At the r²SCAN+D3(BJ) level, trigonal SnHf2S2Se4 (P3m1) shows a lattice constant a of 3.731 Å and a lattice constant c of 18.34 Å. According to DFT (r2SCAN), a sheet of Mo3S2Se4 has a lattice constant a of 3.273 Å, a lattice constant b of 17.00 Å and a height between the outermost atoms of 3.380 Å. At the DFT (r2SCAN) level, nickel substituting for mercury (Ni_Hg) in stannite SnHgCu2S4 (1 out of 4) shows a lattice constant a of 5.536 Å, a lattice constant c of 10.82 Å, a mean distance from the doped site to its 4 nearest neighbours of 2.272 Å and a change in volume per atom of -2.837 %. At the DFT (r2SCAN) level, aluminum substituting for zinc (Al_Zn) in hexagonal Zn3CuNb2 (P6_3/mmc) (1 out of 18) shows a lattice constant a of 5.034 Å, a lattice constant c of 7.908 Å, a mean distance from the doped site to its 12 nearest neighbours of 2.703 Å and a change in volume per atom of 0.178 %. According to DFT (r2SCAN), trigonal Au2MgSrGe2 (P-3m1) has a lattice constant a of 4.433 Å, a lattice constant c of 7.467 Å, a density of 8.506 g/cm³, a mean distance to the nearest neighbour of 2.750 Å and a shortest distance between two atoms of 2.577 Å. At the DFT (r2SCAN) level, molybdenum substituting for germanium (Mo_Ge) in A15 V3Ge (Pm-3n) (1 out of 8) shows a lattice constant a of 4.742 Å, a mean distance from the doped site to its 12 nearest neighbours of 2.669 Å and a change in volume per atom of 0.406 %. At the DFT (r2SCAN) level, tetragonal IrFe7 (I4/mmm) shows a lattice constant a of 4.119 Å, a lattice constant c of 11.54 Å, a density of 9.886 g/cm³, a mean distance to the nearest neighbour of 2.495 Å and a shortest distance between two atoms of 2.482 Å. At the DFT (r2SCAN) level, orthorhombic Al3Ga3As4Sb2 (Pmm2) shows a lattice constant a of 4.130 Å, a lattice constant b of 4.131 Å and a lattice constant c of 17.47 Å. According to DFT (r2SCAN), In substituting for Ge in Sr2Pt3Al4Ge (P-4m2) (1 in 4) has a lattice constant a of 4.396 Å, a lattice constant c of 10.44 Å, a mean distance from the doped site to its 4 nearest neighbours of 2.706 Å and a change in volume per atom of 1.006 %. Measurements on AuI (tetragonal, P42/ncm) find a density of 8.25 g/cm³. At the rVV10 level, monoclinic AuI (gold(I) iodide) (C2/m) shows a lattice constant a of 7.690 Å, a lattice constant b of 5.904 Å, a lattice constant c of 6.385 Å, a density of 7.510 g/cm³, a mean distance to the nearest neighbour of 2.669 Å and a β of the conventional cell of 98.76 °. Experiment gives LuTaO4 (P2/c) a = 5.237, b = 5.424, c = 5.058 Å (M'-type fergusonite, P2/a, ceramic, P2/a setting, powder XRD, on the paper's own axes). According to hybrid DFT (HSE06), monoclinic LuTaO4 (lutetium tantalate) (P2/c) has a lattice constant a of 5.021 Å, a lattice constant b of 5.682 Å and a lattice constant c of 5.224 Å. According to DFT (r2SCAN), In3AlSb4 (Pm) has a lattice constant a of 7.499 Å, a lattice constant b of 4.556 Å and a lattice constant c of 7.885 Å.